Within r²SCAN, RbKFe<sub>2</sub>O<sub>4</sub> (rubidium potassium iron oxide) (space group F-43m) is found to have an atomic volume of 18.6 Å³ per atom.

Within r2SCAN+U, FeTiSiO<sub>5</sub> (space group C2/c) is found to have an atomic volume of 11.4 Å³ per atom.

BaFeO<sub>3</sub> (barium iron oxide) (space group P6<sub>3</sub>/mmc) was studied in r2SCAN+U, where its atomic volume equals 13.1 Å³ per atom. Experiment gives BaFeO3 (R3m) a volume of 13.08 Å³/atom (293 K, diffraction).

Within GGA-PBE, NaTa3N5 (space group Cmcm) is found to have an atomic volume of 12.0 Å³ per atom. Measurements on NaTa3N5 (Cmcm) find a volume of 11.69 Å³/atom (diffraction).

CsAu3O4 (space group C2/m) was studied in r²SCAN, where its atomic volume equals 22.5 Å³ per atom.

Within r²SCAN, CaBe(CO<sub>3</sub>)<sub>2</sub> (space group P-4) is found to have an atomic volume of 13.9 Å³ per atom.

CsNbB<sub>2</sub>O<sub>6</sub> (space group Pmn2<sub>1</sub>) was studied in r²SCAN, where its atomic volume equals 14.8 Å³ per atom. In the lab, it shows a volume of 14.58 Å³/atom (diffraction).

the Pt-Tl compound PtTl<sub>2</sub> (space group I4/mcm) was studied in r²SCAN, where its atomic volume equals 24.1 Å³ per atom.

NaCaC<sub>2</sub>N (space group Cm) was studied in r²SCAN, where its atomic volume equals 13.6 Å³ per atom.

Na3TaTe4 (space group P-421c) was studied in GGA-PBE, where its atomic volume equals 33.1 Å³ per atom.

CsSrMn<sub>2</sub>Sb<sub>4</sub> (cesium strontium manganese antimonide) (space group P4mm) was studied in r²SCAN, where its atomic volume equals 31.9 Å³ per atom.

UPd2Al3 (space group #191) was studied in r²SCAN, where its atomic volume equals 17.7 Å³ per atom.